DFT results

We ran DFT-PBEsol on tetragonal CaMnAsH (P4/nmm) and found that its average volume per atom is 15 Å3/atom.
When cubic LiCoIrSi (F-43m) (superlattice with 1/1 periodicity) is calculated with HSE12s, the average volume per atom is 11 Å3/atom.
When TiSe (P-6m2) is calculated with PET-OMat-S (machine-learned potential), the average volume per atom is 17 Å3/atom. Measurements on TiSe (P63/mmc) find a volume of 17.06 Å³/atom (diffraction).
We ran DFT-r2SCAN on orthorhombic CrN (Pnma) and found that its average volume per atom is 8 Å3/atom. In experiments on CrN (Fm-3m), the volume is 8.92 Å³/atom (diffraction).